{"compound": "CuGa4Al", "space_group": "I4/mcm", "system": "In incorporated on the Ga sublattice, x_In = 6.25%", "method": "r2SCAN", "electronic density of states near the Fermi level (within about 0.4 eV) [states/eV per atom]": 0.293}
{"compound": "Ag4Mn3Te8", "space_group": "R-3m", "method": "PBEsol", "electronic density of states near the Fermi level (within about 0.4 eV) [states/eV per atom]": 0.586, "spin polarisation in the vicinity of the Fermi level [%]": 7.60, "maximum local spin moment [μB]": 3.386}
{"compound": "Ca2CuO3", "space_group": "Immm", "system": "Pt substituting for Cu, 20% Pt", "method": "r2SCAN-L", "remark": "doubtful: the average over energy may be far from the value at the Fermi level itself, and can even change the other way", "electronic density of states near the Fermi level (within about 0.4 eV) [states/eV per atom]": 0.115}
{"compound": "Ti2Pd3In", "space_group": "P-3m1", "system": "Zr incorporated on the Ti sublattice (next to 3 In, 8 Pd and 3 Ti), 1 of 12 replaced", "method": "r2SCAN", "electronic density of states near the Fermi level (within about 0.4 eV) [states/eV per atom]": 0.835}
{"compound": "Mg3ZnIn2", "space_group": "P4/mmm", "system": "neutral vacant In site, 24-atom supercell", "method": "r2SCAN", "electronic density of states near the Fermi level (within about 0.4 eV) [states/eV per atom]": 0.372}
{"compound": "Co4LiZnGe2", "space_group": "P4/mmm", "method": "HSE06", "electronic density of states near the Fermi level (within about 0.4 eV) [states/eV per atom]": 0.193}
{"compound": "titanium(II) oxide (TiO)", "space_group": "P-62m", "system": "Ag incorporated on the Ti sublattice (3-fold site), 1 of 18 replaced", "method": "HSE06", "electronic density of states near the Fermi level (within about 0.4 eV) [states/eV per atom]": 0.180}
{"compound": "HfTiF6", "space_group": "Fm-3m", "system": "O incorporated on the F sublattice, x_O = 4.17%", "method": "r2SCAN", "remark": "doubtful: the run may have ended in a false, metastable or unconverged electronic or spin state", "electronic density of states near the Fermi level (within about 0.4 eV) [states/eV per atom]": 0.266, "spin polarisation in the vicinity of the Fermi level [%]": 99.51}
{"compound": "Cu2SnTe3", "space_group": "Imm2", "system": "Hg substituting for Cu, 1 in 10", "method": "HSE06", "electronic density of states near the Fermi level (within about 0.4 eV) [states/eV per atom]": 0.221}
{"compound": "Ta2CrMn3", "space_group": "R-3m", "method": "r2SCAN", "remark": "doubtful", "electronic density of states near the Fermi level (within about 0.4 eV) [states/eV per atom]": 0.751, "spin polarisation in the vicinity of the Fermi level [%]": 25.40, "maximum local spin moment [μB]": 2.335}
{"compound": "L12 Ni3Fe", "space_group": "Pm-3m", "system": "Pt substituting for Fe, 1 in 8", "method": "r2SCAN", "electronic density of states near the Fermi level (within about 0.4 eV) [states/eV per atom]": 0.685, "spin polarisation in the vicinity of the Fermi level [%]": -59.04, "M_tot per cell [μB]": 39.48, "maximum local spin moment [μB]": 3.230}
{"compound": "PtAgCuAl3", "space_group": "Pmm2", "method": "v2-sregTM", "electronic density of states near the Fermi level (within about 0.4 eV) [states/eV per atom]": 0.399}
{"compound": "A15 Mo3Sn", "space_group": "Pm-3n", "system": "Pt incorporated on the Mo sublattice, 1 of 24 replaced", "method": "r2SCAN", "electronic density of states near the Fermi level (within about 0.4 eV) [states/eV per atom]": 0.602}
{"compound": "Hf2TiNbN4", "space_group": "I-4m2", "system": "neutral vacant Hf site (site 2 of 2), 32-atom supercell", "method": "optB88-vdW", "electronic density of states near the Fermi level (within about 0.4 eV) [states/eV per atom]": 0.361}
{"compound": "cubic perovskite BaMoO3", "system": "Sn incorporated on the Mo sublattice, 1 of 8 replaced", "method": "optPBE-vdW", "electronic density of states near the Fermi level (within about 0.4 eV) [states/eV per atom]": 0.381}
{"compound": "ScPdSn", "space_group": "P-62c", "system": "neutral vacant Pd site (10-fold site), 36-atom supercell", "method": "PBEsol", "electronic density of states near the Fermi level (within about 0.4 eV) [states/eV per atom]": 0.434}
{"compound": "HfMn5O6", "space_group": "P-6", "method": "LDA", "remark": "not the ground state", "electronic density of states near the Fermi level (within about 0.4 eV) [states/eV per atom]": 0.774, "spin polarisation in the vicinity of the Fermi level [%]": 5.77, "maximum local spin moment [μB]": 4.266}
{"compound": "D019 MoIr3", "system": "Sr incorporated on the Mo sublattice, 1 of 6 replaced", "method": "LDA", "electronic density of states near the Fermi level (within about 0.4 eV) [states/eV per atom]": 0.561}
{"compound": "La5PSe4", "space_group": "I4/mmm", "method": "r2SCAN", "electronic density of states near the Fermi level (within about 0.4 eV) [states/eV per atom]": 0.520}
{"compound": "Ti8Ta2Rh", "space_group": "P-1", "system": "Mn incorporated on the Ti sublattice (next to 1 Rh, 1 Ta and 9 Ti), 1 of 24 replaced", "method": "PBEsol", "electronic density of states near the Fermi level (within about 0.4 eV) [states/eV per atom]": 1.325}
{"compound": "Ca2Pd3AuGa4", "space_group": "C222", "system": "Al incorporated on the Ga sublattice (site 2 of 3), 1 of 12 replaced", "method": "HSE12s", "remark": "doubtful: the cells may differ in a second way, such as a distortion that only some of them made, so their differences needn't come from the stated change", "electronic density of states near the Fermi level (within about 0.4 eV) [states/eV per atom]": 0.390}
{"compound": "molybdenum monophosphide (MoP)", "space_group": "P3m1", "method": "TM", "electronic density of states near the Fermi level (within about 0.4 eV) [states/eV per atom]": 0.414}
{"compound": "La2Pd4NiSb3", "space_group": "P-4m2", "system": "neutral vacant La site, 30-atom supercell", "method": "HISS", "electronic density of states near the Fermi level (within about 0.4 eV) [states/eV per atom]": 0.454}
{"compound": "TiNb2WC2", "space_group": "Pm", "method": "HSE06", "electronic density of states near the Fermi level (within about 0.4 eV) [states/eV per atom]": 0.308}
{"compound": "Co2Pt", "space_group": "Pnma", "method": "r2SCAN", "electronic density of states near the Fermi level (within about 0.4 eV) [states/eV per atom]": 0.814, "spin polarisation in the vicinity of the Fermi level [%]": -70.86, "maximum local spin moment [μB]": 2.115}
{"compound": "MgYbGa4", "space_group": "P-6m2", "system": "Ca incorporated on the Yb sublattice, 1 of 6 replaced", "method": "PBEsol", "remark": "doubtful", "electronic density of states near the Fermi level (within about 0.4 eV) [states/eV per atom]": 1.031}
{"compound": "Hf3Co2Zn3", "space_group": "P31m", "method": "HSE12s", "electronic density of states near the Fermi level (within about 0.4 eV) [states/eV per atom]": 0.485}
{"compound": "Nb3Ru4Ga", "space_group": "R-3m", "system": "neutral Nb antisite on the Ga site, 32-atom supercell", "method": "optPBE-vdW", "electronic density of states near the Fermi level (within about 0.4 eV) [states/eV per atom]": 0.837}
{"compound": "inverse trirutile WV2O6", "method": "r2SCAN", "electronic density of states near the Fermi level (within about 0.4 eV) [states/eV per atom]": 0.366, "spin polarisation in the vicinity of the Fermi level [%]": 99.19, "maximum local spin moment [μB]": 1.566, "lab value": "ordered moment = 0.9 μB (for V, neutron powder diffraction)"}
{"compound": "Ca2AgCu4As3", "space_group": "P-4m2", "method": "PBEsol", "electronic density of states near the Fermi level (within about 0.4 eV) [states/eV per atom]": 0.305}
{"compound": "Nb14WZn", "space_group": "P4/mmm", "system": "neutral Nb vacancy (site 3 of 5), 32-atom cell", "method": "PBEsol", "electronic density of states near the Fermi level (within about 0.4 eV) [states/eV per atom]": 1.027}
{"compound": "MoCr2", "space_group": "Fd-3m", "method": "vdW-DF-C09", "electronic density of states near the Fermi level (within about 0.4 eV) [states/eV per atom]": 1.333}